B20 chromium monosilicide
functional: MACE-MPA-0 (machine-learned potential)
average volume per atom: 12.5 A^3/atom
experiment: volume = 12.33 Å³/atom (diffraction)